crystal, space group, case, functional, remark, computed Eg [eV], experimental value
HfZrO4, P4/mmm, -, PBEsol, -, 3.33, -
Sc2Ba2CuO6, I4/mmm, -, PBE, -, 0.00, -
A-type Y2O3, P-3m1, at 5 GPa, PBE0, -, 6.55, Y2O3 (Ia-3) at ambient pressure: band gap 5.6 eV (approximate)
SnMgSSe, No. 25, same cell size and shape as PbMgSSe, PBEsol, doubtful: the gap is so narrow that the bands may be crossed or inverted, 0.06, -
MoReP2, No. 164, same cell size and shape as MoHfP2, PBE, -, 0.00, -
GaAl3O6, No. 148, "R-3-ordered, unlike-pair fraction 12%", HSE06@PBE, -, 6.28, "GaAl3O6 (alloy, R-3c): band gap 7.88 eV (film, XPS energy-loss onset)"
Sb2AlP3, Cm, -, LDA, -, 0.00, -
CaTiCo10, No. 191, -, PBE, doubtful, 0.00, -
Ti2Ni2AlP, No. 160, -, GW (G0W0 from PBE), -, 0.81, -
Mn2SeTe, No. 21, -, r2SCAN, -, 1.57, "Mn2SeTe (alloy, P63mc): band gap 2.7 eV (film, UV-visible optical transmission)"
TiWCSi, R3m, -, PBEsol, -, 0.00, -
In5AlN6, No. 8, -, LDA, -, 0.36, -
NbSSe, No. 187, "P-6m2-ordered, unlike-pair fraction 35%", GFN1-xTB (tight binding), -, 0.00, -
wurtzite HgTe, P63mc, -, PBE0, "doubtful: the k-mesh, or the interpolation on it, may be too coarse", 0.62, "HgTe (zincblende, F-43m): band gap 0.0 eV (298 K, zero-gap, direct)"
Al2TeSe, No. 160, -, LDA, -, 0.74, -
HfZrN2, No. 187, biaxially strained by +3% in the (11-20) plane, revTPSS, -, 0.00, -
Ga2S2Te, I41md, -, HSE06@PBE, -, 2.86, -
MnP-type FeAs, Pnma, -, r2SCAN, -, 0.00, "band gap 0 eV (metallic, no gap)"
ScLiH2F2, No. 160, -, PW91, -, 2.97, -
CrSi4NbN6, No. 164, -, PBEsol, -, 0.00, -
Sc2InGaS6, No. 164, -, r2SCAN, -, 0.71, -
Ru2CoNi, P-6m2, on the lattice of Ru2PtNi, PBEsol, -, 0.00, -
HfZrTa2O8, No. 6, "under uniaxial strain of -4.5% in the [100] direction, other dimensions fixed", r2SCAN, -, 0.00, -
BaCaSn2O6, No. 123, same cell size and shape as SrCaSn2O6, PBEsol, -, 1.61, -
NaNdS2, No. 166, biaxially strained by +1% in the (0001) plane, r2SCAN0+D4, -, 4.18, -
CrO3, No. 40, -, HSE06, -, 3.36, optical gap 2.0 eV (crystalline)
Ge2Sb2Te5, No. 8, biaxially strained by +2.4% in the (100) plane, HSE03, -, 0.00, "unstrained Ge2Sb2Te5 (alloy, P-3m1): optical gap 0.57 eV (optical measurement)"
cubic GeTe, No. 225, -, HSE06@PBE, "doubtful: the step to a band edge, which was taken from another method's bands, may not hold here", 0.35, "GeTe (amorphous): optical gap 0.7 eV (298 K, Tauc gap)"
rutile TiO2, P42/mnm, +1.5% biaxial strain in the (001) plane, B3LYP, -, 3.65, "unstrained TiO2 (rutile, P42/mnm): band gap 3.1 eV"
ScYAl2N4, No. 123, same cell size and shape as ScInAl2N4, r2SCAN, -, 0.71, -
A15 Mo3Ir, -, biaxially strained by +1.5% in the (110) plane, r2SCAN, -, 0.00, "unstrained Mo3Ir (Pm-3n): band gap 0 eV (a metal, no gap)"
Ni2STe, No. 160, biaxially strained by -2.4% in the (0001) plane, LDA, -, 0.00, -